Within r2SCAN+D4, Rb2NaP (#194) is found to have a computed maximum gap around the Fermi energy of 0.672 eV and a computed highest occupied to lowest unoccupied eigenvalue gap of 0.672 eV. Rb3PtH5 (#127) was studied in LC-ωPBE, where its computed maximum gap around the Fermi energy equals 8.758 eV and its computed highest occupied to lowest unoccupied eigenvalue gap equals 8.758 eV. Within HSE, Sc_Ag^× in ScAgTe2 (#160) (28 atoms/cell) is found to have a computed maximum gap around the Fermi energy of 1.127 eV and a computed highest occupied to lowest unoccupied eigenvalue gap of 0.000 eV. Within HSE, V_Ge^× (4-fold site) in Nb4Pt5Ge5 (#1) (28 atoms/cell) is found to have a computed maximum gap around the Fermi energy of 0.626 eV and a computed highest occupied to lowest unoccupied eigenvalue gap of 0.000 eV. Within N12-SX, a neutral H interstitial in Cr3GaHfSe8 (R3m) (26-atom cell) (remark: doubtful: the moment doesn't fit the electron count, so bands are partly filled on this k-mesh) is found to have a computed maximum gap around the Fermi energy of 0.330 eV, a computed highest occupied to lowest unoccupied eigenvalue gap of 0.000 eV, a net magnetic moment of the simulation cell (spin only) of 17.75 μ_B and a max. atomic spin moment m_s of 2.831 μ_B. A 2D sheet of ZrTi3Se8 was studied in HSE12, where its computed maximum gap around the Fermi energy equals 0.629 eV and its computed highest occupied to lowest unoccupied eigenvalue gap equals 0.629 eV. Within r²SCAN, Mg substituting for Bi (site 1 of 2) in rhombohedral BaBiO3 (R-3) (1 in 6) is found to have a computed maximum gap around the Fermi energy of 0.599 eV and a computed highest occupied to lowest unoccupied eigenvalue gap of 0.000 eV. Within GAM, Fe_Cu in SrCu2O2 (#141) (on 1 of 12 sublattice sites) (remark: doubtful) is found to have a computed maximum gap around the Fermi energy of 0.570 eV. Measurements on undoped SrCu2O2 (I41/amd) find a band gap of 3.3 eV. Ba2CuWO6 (#139) was studied in PBE0 (remark: doubtful), where its computed maximum gap around the Fermi energy equals 3.768 eV. Within DD-r2SCANH, In substituting for Mg in MgAl2GeO6 (C2/c) (1 in 4) is found to have a computed maximum gap around the Fermi energy of 2.773 eV, a computed highest occupied to lowest unoccupied eigenvalue gap of 2.719 eV, a net magnetic moment of the simulation cell (spin only) of 1 μ_B and a max. atomic spin moment m_s of 0.352 μ_B. Within M06-HF, Hf2SnS4Se2 (#8) is found to have a computed maximum gap around the Fermi energy of 5.784 eV and a computed highest occupied to lowest unoccupied eigenvalue gap of 5.784 eV. Nb_Zr in Ba2ZrTiO6 (#225) (on 1 of 4 sublattice sites) was studied in GGA-PBEsol, where its computed maximum gap around the Fermi energy equals 2.177 eV and its computed highest occupied to lowest unoccupied eigenvalue gap equals 0.000 eV. When undoped Ba2ZrTiO6 (alloy, Pm-3m) is measured, the band gap is 3.3 eV (diffuse reflectance). ferroelectric lithium niobate was studied in WC, where its computed maximum gap around the Fermi energy equals 3.293 eV and its computed highest occupied to lowest unoccupied eigenvalue gap equals 3.293 eV. In experiments on it, the band gap is 4.0 eV (approximate). Within LDA, Ge3Bi10Se2Te21 (#143) (small pair separation) is found to have a computed maximum gap around the Fermi energy of 0.340 eV and a computed highest occupied to lowest unoccupied eigenvalue gap of 0.340 eV. Rb2Na2ThO4 (C2/m) was studied in HSE, where its computed maximum gap around the Fermi energy equals 3.316 eV and its computed highest occupied to lowest unoccupied eigenvalue gap equals 3.316 eV. Se_Br in CsBeBr3 (#160) (on 1 of 27 sublattice sites) was studied in r2SCAN0, where its computed maximum gap around the Fermi energy equals 3.027 eV, its computed highest occupied to lowest unoccupied eigenvalue gap equals 2.829 eV, its net magnetic moment of the simulation cell (spin only) equals 1 μ_B and its max. atomic spin moment m_s equals 0.531 μ_B. Tl11HgNb4S16 (#119) was studied in r2SCANh, where its computed maximum gap around the Fermi energy equals 1.092 eV, its computed highest occupied to lowest unoccupied eigenvalue gap equals 0.796 eV and its max. atomic spin moment m_s equals 0.333 μ_B. Within HSE12, Pt_Te (6-fold site) in Te4O9 (#148) (on 1 of 8 sublattice sites) is found to have a computed maximum gap around the Fermi energy of 2.420 eV, a computed highest occupied to lowest unoccupied eigenvalue gap of 0.806 eV, a net magnetic moment of the simulation cell (spin only) of 2 μ_B and a max. atomic spin moment m_s of 0.548 μ_B. Within HISS, Ba3WO6 (C2/m) is found to have a computed maximum gap around the Fermi energy of 4.709 eV and a computed highest occupied to lowest unoccupied eigenvalue gap of 4.709 eV. Within LAK, Al2AsSb (#122) is found to have a computed maximum gap around the Fermi energy of 1.831 eV and a computed highest occupied to lowest unoccupied eigenvalue gap of 1.831 eV. Within HSE, Pd_i^× in Rb2PdF2Cl2 (#65) (28 atoms/cell) (remark: doubtful: the run may have ended in a false, metastable or unconverged electronic or spin state) is found to have a computed maximum gap around the Fermi energy of 0.577 eV, a computed highest occupied to lowest unoccupied eigenvalue gap of 0.000 eV, a net magnetic moment of the simulation cell (spin only) of 2 μ_B and a max. atomic spin moment m_s of 0.703 μ_B. Zn_Al in CrAlF6 (#163) (on 1 of 6 sublattice sites) was studied in GGA-PBEsol, where its computed maximum gap around the Fermi energy equals 1.906 eV and its computed highest occupied to lowest unoccupied eigenvalue gap equals 0.000 eV. Within HSE, Pb_Cu in copper(I) tetracyanoborate (#215) (on 1 of 4 sublattice sites) is found to have a computed maximum gap around the Fermi energy of 2.361 eV, a computed highest occupied to lowest unoccupied eigenvalue gap of 1.417 eV, a net magnetic moment of the simulation cell (spin only) of 1 μ_B and a max. atomic spin moment m_s of 0.211 μ_B. Within HLE17, BaSc2O4 (#63) is found to have a computed maximum gap around the Fermi energy of 3.171 eV and a computed highest occupied to lowest unoccupied eigenvalue gap of 3.171 eV. Within HSE, In5AlP6 (#25) is found to have a computed maximum gap around the Fermi energy of 1.742 eV and a computed highest occupied to lowest unoccupied eigenvalue gap of 1.742 eV. V_Si^× (site 1 of 9) in silicon (#11) (36 atoms/cell) was studied in optPBE-vdW (remark: doubtful: the cell, or its vacuum, may be too small for this result), where its computed maximum gap around the Fermi energy equals 0.796 eV and its computed highest occupied to lowest unoccupied eigenvalue gap equals 0.796 eV. As measured, undoped Si (phase not stated) has a band gap of 1.12 eV (near room temperature). V_Nb^× in K3Nb2BiO9 (#164) (30 atoms/cell) was studied in SCAN+rVV10 (remark: doubtful), where its computed maximum gap around the Fermi energy equals 0.272 eV. Within vdW-DF3-opt1, a neutral N vacancy (5-fold site) in Zr2N2O (C2/m) (30-atom cell) is found to have a computed maximum gap around the Fermi energy of 1.015 eV and a computed highest occupied to lowest unoccupied eigenvalue gap of 0.000 eV. Li_Na (site 4 of 4) in Na4MgGe2Se6 (#5) (on 1 of 8 sublattice sites) was studied in HSE, where its computed maximum gap around the Fermi energy equals 2.906 eV and its computed highest occupied to lowest unoccupied eigenvalue gap equals 2.906 eV. When undoped Na4MgGe2Se6 (C2) is measured, the band gap is 2.53 eV. Re substituting for Nb in monoclinic AlNbO4 (C2/m) (1 in 6) was studied in HSE, where its computed maximum gap around the Fermi energy equals 2.392 eV, its computed highest occupied to lowest unoccupied eigenvalue gap equals 2.392 eV and its net magnetic moment of the simulation cell (spin only) equals 2 μ_B. Y_In^× (site 2 of 3) in YSc4In3N8 (#6) (32 atoms/cell) was studied in HSE, where its computed maximum gap around the Fermi energy equals 2.198 eV and its computed highest occupied to lowest unoccupied eigenvalue gap equals 2.198 eV. FeBi2F8 (#12) was studied in HISS (remark: doubtful), where its computed maximum gap around the Fermi energy equals 4.084 eV.